Calculated properties

DFT (PBE) run on TiO2(B), (1 1 0) surface, 10.7 Å thin film finished: E_vac − E_VBM = 7.28 eV [expt.: TiO2 (P42/mnm): ionisation energy = 8.2 eV ((110) face)]
rev-vdW-DF2 run on InGaAl3B3N8 in Pm finished: calculated VBM–CBM gap = 2.22 eV
DFT (PBE) run on Mg3Cd in Pm-3m, (111) surface, 12.7 Å film (remark: doubtful: it includes the strain energy of another functional's geometry) finished: surface energy σ = 0.51 J m-2
BLYP run on hexagonal WO3 in P6/mmm finished: calculated E_g (direct) = 1.227 eV [expt.: WO3 (P21/c): smallest direct gap = 3.5 eV (direct optical gap, photoelectrochemical)]
DFT (r2SCAN) run on wurtzite CdS in P63mc finished: unit-cell parameter a = 4.168 Å, c-axis lattice parameter = 6.773 Å [expt.: a = 4.136, c = 6.713 Å (hexagonal)]
PET-OMat-S (machine-learned potential) run on TaNbC in P3m1 finished: bulk modulus = 220 GPa
DFT (r2SCAN) run on yttrium gallium aluminum nitride (YGaAl2N4) in C2/m, (0 1 0) surface, 6.1 Å thin film finished: surface energy σ = 1.88 J m-2
DFT (PBE) run on Ga2AlAsSb2 in Imm2, (1 0 0) surface, 6.4 Å thin film finished: E_vac − E_VBM = 4.72 eV
DFT (r2SCAN) run on Ge3SiO8 in Pmmm, Bi-on-Ge substitution (site 1 of 3), on 1 of 9 sublattice sites finished: calculated largest energy gap near the Fermi level = 1.081 eV, calculated HOMO-LUMO energy gap ΔE_HL = 0.000 eV
MACE-MPA-0 (machine-learned potential) run on Sc4AlInN6 in C2/m finished: V/N = 11.2 Å³ per atom
PET-OMat-S (machine-learned potential) run on indium gallium zinc oxide (InGaZnO4) in R3m, (11-20) surface, 5.0 Å thin film (remark: doubtful: the cells may differ in a second way, such as a distortion that only some of them made, so their differences needn't come from the stated change) finished: surface energy σ = 1.08 J m-2
DFT (PBEsol) run on platinum germanide (PtGe2) in Pnnm, (0 0 1) surface, 5.8 Å thin film (remark: doubtful) finished: DOS within ~0.2 eV of E_F = 0.442 states/eV per atom
hybrid DFT (HSE06) run on calcium tantalum oxide (CaTa2O6) in P4_2/mnm, (1 0 0) surface, 9.8 Å thin film finished: E_vac − E_VBM = 8.65 eV
DFT (r2SCAN) run on chalcostibite CuSbS2, (1 0 0) surface, 9.0 Å thin film finished: avg. NN distance r_NN = 2.338 Å, slab thickness d between the centres of the outermost atoms = 7.867 Å, shortest interatomic distance = 2.183 Å
rev-vdW-DF2 run on C15 HfZn2 finished: DOS within ~0.4 eV of E_F = 0.913 states/eV per atom
DFT (r2SCAN) run on InAlPAs in R3m, (11-20) surface, 6.1 Å thin film finished: E_vac − E_VBM = 5.52 eV